Simulation summary

compound, symmetry, case, theory, remark, result, measured
Pd2CuGe, "Pmmn, #59", -, DFT-PBEsol, -, calculated VBM–CBM gap 0.00 eV, -
RbMgBiCl6, "P312, #149", under 1.5 GPa, DFT-r2SCAN, -, calculated lowest direct band-gap energy E_dir 4.469 eV, -
manganese trifluoride, "Pm-3m, #221", antiferromagnetic order between adjacent (001) planes, DFT-PBEsol, -, volume 14.1 Å³/atom, MnF3 (C2/c): volume = 12.55 Å³/atom (diffraction)
MnNiSn, "P63/mmc, #194", cell parameters taken from MnNiGe, DFT-r2SCAN, doubtful, orbital moment m_orb of the most strongly magnetic element 0.009 μB, -
ordered Ga0.625Al0.375Se0.875S0.125, "P3m1, #156", under 2 GPa, HSE06+D3, -, volume 23.1 Å³/atom, -
WIr, "Cmmm, #65", "[001], [100] shear strain component = +3%", MGGAC, -, DOS within ~0.2 eV of E_F 0.711 states/eV per atom; Fermi-surface average of v_F 4.029 10⁵ m/s, -
HfRuRhIn, "P4/nmm, #129", -, LAK, doubtful, DOS within ~0.4 eV of E_F 0.193 states/eV per atom, -
indium monoselenide, "C2/m, #12", -, PET-MAD-S 1.6+D3(BJ) (machine-learned potential), -, volume 26.9 Å³/atom, -